Calculated properties

Q: What does DFT-HSE06 give for KLiS (P63/mmc)?
A: The energy of formation is -1.29 eV per atom.

Task: estimate the MACE-MPA-0 (machine-learned potential) result for Rh at the Ge position (Rh_Ge) in rutile germania (on 1 of 8 sublattice sites).
Answer: substitution energy 3.09 eV

Q: What does DFT-HSE06 give for the (100) face of IrPtNi2Al4 (I4mm) (6.1 Å thick film)?
A: The work function is 4.96 eV.

Task: estimate the DFT-PBEsol result for the (001) face of Hf4TaN4 (I4/m) (4.5 Å thick film).
Answer: work function 2.92 eV

Q: What does DFT-PBEsol give for the (110) face of Sc2ZnAl (P4/mmm) (7.0 Å thick film)?
A: The density of states within about 0.2 eV of the Fermi level is 0.894 states/eV per atom.

Task: estimate the PET-OMat-S (machine-learned potential) result for a neutral interstitial B atom (B_i) in Sr3NiAg (P-1) (30-atom cell, chemical potentials of the pure elements).
Answer: defect formation energy 0.07 eV

Q: What does DFT-PBEsol give for L21 Ni2MnIn?
A: The volume is 13.2 Å³ per atom.
Measurements on Ni2MnIn (Fm-3m) find a volume of 13.96 Å³/atom (diffraction).

Task: estimate the DFT-PBEsol result for Nb15Ru (Pm-3m).
Answer: density of states within about 0.4 eV of the Fermi level 1.197 states/eV per atom

Q: What does HISS give for Cu at the Ca position (Cu_Ca) in CaTi2O4 (Cmcm) (on 1 of 6 sublattice sites)?
A: The density of states within about 0.4 eV of the Fermi level is 0.117 states/eV per atom.

Q: What does DFT-r2SCAN give for In at the Sc position (In_Sc) in scandium monosulfide (P63/mmc) (on 1 of 16 sublattice sites)?
A: The substitution energy is 4.28 eV.

Q: What does DFT-r2SCAN give for Pd3TlH (Pm-3m)?
A: The lattice constant a is 4.097 Å.
Measurements on Pd3TlH (Pm-3m) find a = 4.063 Å (X-ray and neutron powder diffraction).

Task: estimate the DFT-PBEsol result for Pb at the Sn position (Pb_Sn) (next to 5 As and 1 S) in Sn4As3S (Cmmm) (on 1 of 16 sublattice sites).
Answer: density of states within about 0.4 eV of the Fermi level 0.416 states/eV per atom

Task: estimate the DFT-HSE06 result for Ga at the Fe position (Ga_Fe) (site 1 of 2) in ferroferric oxide (Amm2) (on 1 of 18 sublattice sites) (remark: doubtful: the cell isn't fully relaxed).
Answer: density of states within about 0.4 eV of the Fermi level 0.002 states/eV per atom, net spin moment of the cell 5 μB and largest spin moment on one atom 4.109 μB

Q: What does DFT-HSE06 give for ScHfRuIr (Imm2)?
A: The volume is 16.7 Å³ per atom.

Q: What does DFT-PBEsol give for Pt at the Ag position (Pt_Ag) in Y2AgSn (P4/mmm) (25% Pt doping)?
A: The density of states within about 0.4 eV of the Fermi level is 0.724 states/eV per atom.

Task: estimate the r2SCAN+SOC result for TiPt5P (P4/mmm).
Answer: density of states within about 0.4 eV of the Fermi level 0.588 states/eV per atom

Task: estimate the PET-MAD-S 1.6 (machine-learned potential) result for a neutral Sb-on-Al antisite (Sb_Al) in ordered In0.25Ga0.5Al0.25Sb (I-4) (32-atom cell, chemical potentials of the pure elements).
Answer: defect formation energy 1.60 eV

Q: What does r2SCAN+rVV10 give for ordered LaFeSi0.75Ge1.25 (Cm) (remark: doubtful: it includes the strain energy of another functional's geometry)?
A: The energy of mixing from LaFeSi2 and LaFeGe2 in the P21/m structure is -10.55 meV/atom.

Task: estimate the DFT-PBEsol result for Ir3Rh15Al16Ga2 (C2/m) (two solute atoms near each other).
Answer: density of states within about 0.4 eV of the Fermi level 0.355 states/eV per atom and interaction energy of the pair (negative for attraction) 0.002 eV

Q: What does r2SCANh give for CdZn2SSe2 (Cm)?
A: The theoretical band gap is 2.20 eV.

Q: What does N12 give for a neutral interstitial H atom (H_i) in Ca2Pt4GaSi3 (P-4m2) (40 atoms/cell)?
A: The density of states within about 0.4 eV of the Fermi level is 0.479 states/eV per atom.

Task: estimate the BEEF-vdW result for a neutral La monovacancy (V_La) (14-fold site) in La5Al2Sn (I4/mcm) (32 atoms/cell).
Answer: density of states within about 0.4 eV of the Fermi level 1.192 states/eV per atom

Task: estimate the HISS result for Ba at the La position (Ba_La) in LaMnNP (P4/nmm) (on 1 of 8 sublattice sites) (remark: doubtful: the cell isn't fully relaxed).
Answer: density of states within about 0.4 eV of the Fermi level 0.134 states/eV per atom, spin polarisation near the Fermi level 18.21 %, net spin moment of the cell 29.08 μB and largest spin moment on one atom 3.916 μB

Q: What does DFT-PBEsol give for the (100) surface of NpAsS (P4/nmm) (5.7 Å film)?
A: The surface energy is 1.36 J/m².

Task: estimate the DFT-r2SCAN result for the (11-20) surface of CoNiCu2 (P-6m2) (4.9 Å film).
Answer: mean distance to the nearest neighbour 2.389 Å, distance between the film's outermost nuclei 3.605 Å and shortest distance between two atoms 2.351 Å

Q: What does r2SCAN+D3(BJ)-ATM give for Ba3GeO5 (P-43m)?
A: The theoretical widest gap near the Fermi level is 2.927 eV and the theoretical gap between filled and empty levels is 2.927 eV.

Q: What does r2SCAN+D3(BJ)-ATM give for a neutral F monovacancy (v_F) in AgVF6 (R-3) (32 atoms/cell)?
A: The net spin moment of the cell is 1 μB and the largest spin moment on one atom is 0.764 μB.

Q: What does DFT-PBEsol give for Cs2AgPbBr5Cl (I4mm)?
A: The volume is 33.6 Å³ per atom.

Q: What does EV93 give for an ultrathin sheet of aluminium sulfide?
A: The electron affinity is 3.14 eV.

Task: estimate the DFT-PBEsol result for a slab model of the (100) surface of TaIr2Ga (t_film ≈ 8 Å, surface ∥ parent {110}_tet).
Answer: lattice constant a 4.001 Å, lattice constant b 7.414 Å, mean distance to the nearest neighbour 2.672 Å and height between the outermost atoms 6.509 Å

Task: estimate the DFT-HSE06 result for the (10-10) surface of Mg5Y (R32) (6.4 Å film).
Answer: theoretical band gap 0.00 eV

Q: What does DFT (LDA) give for Nb2Pt (P4/nmm)?
A: The density of states within about 0.4 eV of the Fermi level is 0.859 states/eV per atom.